Simulation summary

Calculations on V6GaSb (vanadium gallium antimonide) (No. 200) with r2SCAN meta-GGA (remark: the magnetic order is undecided) yield a maximum local magnetic moment of 0.17 μB, a μ_0M of 0.14 T, an absolute spin polarisation at the Fermi level of 47 % and a lowest energy among non-FM spin configurations, referenced to FM of 0.0 meV per magnetic atom. Calculations on CsRuO4 (cesium ruthenium oxide) (No. 62) with r2SCAN meta-GGA yield a maximum local magnetic moment of 0.37 μB, a μ_0M of 0.00 T and a lowest energy among non-FM spin configurations, referenced to FM of -2 meV per magnetic atom. Calculations on Mn2FeF6 (manganese iron fluoride) (No. 136) with PBE+U yield a maximum local magnetic moment of 4.26 μB, a μ_0M of 0.00 T and a lowest energy among non-FM spin configurations, referenced to FM of -18 meV per magnetic atom. With r²SCAN+U, we obtain for Ba12Cr10O25(BO3)2 (No. 174) a maximum local magnetic moment of 2.40 μB, a μ_0M of 0.00 T and a lowest energy among non-FM spin configurations, referenced to FM of -93 meV per magnetic atom. With r²SCAN+U+rVV10, we obtain for manganese bromide (MnBr2) (No. 60) a maximum local magnetic moment of 4.53 μB, a μ_0M of 0.00 T and a lowest energy among non-FM spin configurations, referenced to FM of -31 meV per magnetic atom. As measured, MnBr2 (CdI2 type, P-3m1) has an ordered moment of 5 μB (for Mn). Calculations on CsLi2MnO4 (cesium lithium manganese oxide) (No. 160) with r²SCAN+U (remark: the magnetic order is undecided) yield a maximum local magnetic moment of 1.54 μB, a μ_0M of 0.00 T and a lowest energy among non-FM spin configurations, referenced to FM of 0.0 meV per magnetic atom. With r²SCAN+U, we obtain for CsCoO2 (Immm) a maximum local magnetic moment of 2.76 μB, a μ_0M of 0.00 T and a lowest energy among non-FM spin configurations, referenced to FM of -1 meV per magnetic atom. In the lab, CsCoO2 (Cmce) shows an ordered moment of 2.628 μB (for Co, 300 K, neutron powder diffraction). With r²SCAN+U, we obtain for LiMnCrF6 (lithium manganese chromium fluoride) (No. 163) a maximum local magnetic moment of 4.30 μB, a μ_0M of 0.23 T and a lowest energy among non-FM spin configurations, referenced to FM of -3.1 meV per magnetic atom. Measurements on LiMnCrF6 (phase not stated) find a saturation moment per atom of 0.456 μB (4.2 K). Calculations on CrTiF6 (R-3) with r²SCAN+rVV10 yield a maximum local magnetic moment of 2.47 μB, a μ_0M of 0.00 T and a lowest energy among non-FM spin configurations, referenced to FM of -2 meV per magnetic atom. Calculations on the Gd-Ni-Sn compound GdNiSn (No. 216) with r2SCAN meta-GGA yield a maximum local magnetic moment of 7.11 μB, a μ_0M of 1.37 T, an absolute spin polarisation at the Fermi level of 79 % and a lowest energy among non-FM spin configurations, referenced to FM of 11 meV per magnetic atom. With r2SCAN meta-GGA, we obtain for Cu3Mn4F14 (copper manganese fluoride) (No. 143) a maximum local magnetic moment of 4.14 μB, a μ_0M of 0.77 T and a lowest energy among non-FM spin configurations, referenced to FM of 11 meV per magnetic atom. With r2SCAN meta-GGA, we obtain for the Fe-Al compound Fe2Al5 (No. 12) a maximum local magnetic moment of 1.48 μB, a μ_0M of 0.00 T, an absolute spin polarisation at the Fermi level of 0.0 % and a lowest energy among non-FM spin configurations, referenced to FM of -47 meV per magnetic atom. With r²SCAN+rVV10, we obtain for BaCr2As2 (barium chromium arsenide) (No. 139) a maximum local magnetic moment of 3.14 μB, a μ_0M of 0.00 T, an absolute spin polarisation at the Fermi level of 0.0 % and a lowest energy among non-FM spin configurations, referenced to FM of -218 meV per magnetic atom. In experiments on it, the ordered moment is 1.88 μB (for Cr, at 2 K, by neutron diffraction, on a powder). With r²SCAN+rVV10, we obtain for MnGeTe2 (R-3m) a maximum local magnetic moment of 4.39 μB, a μ_0M of 0.00 T and a lowest energy among non-FM spin configurations, referenced to FM of -34 meV per magnetic atom. With r2SCAN meta-GGA, we obtain for the Ce-Mn-Zn compound Ce2Mn2Zn15 (No. 166) a maximum local magnetic moment of 3.91 μB, a μ_0M of 0.00 T and an absolute spin polarisation at the Fermi level of 0.0 %. Calculations on cubic CsVF3 with HSE06 hybrid DFT yield a maximum local magnetic moment of 2.34 μB, a μ_0M of 0.00 T and a lowest energy among non-FM spin configurations, referenced to FM of -24 meV per magnetic atom.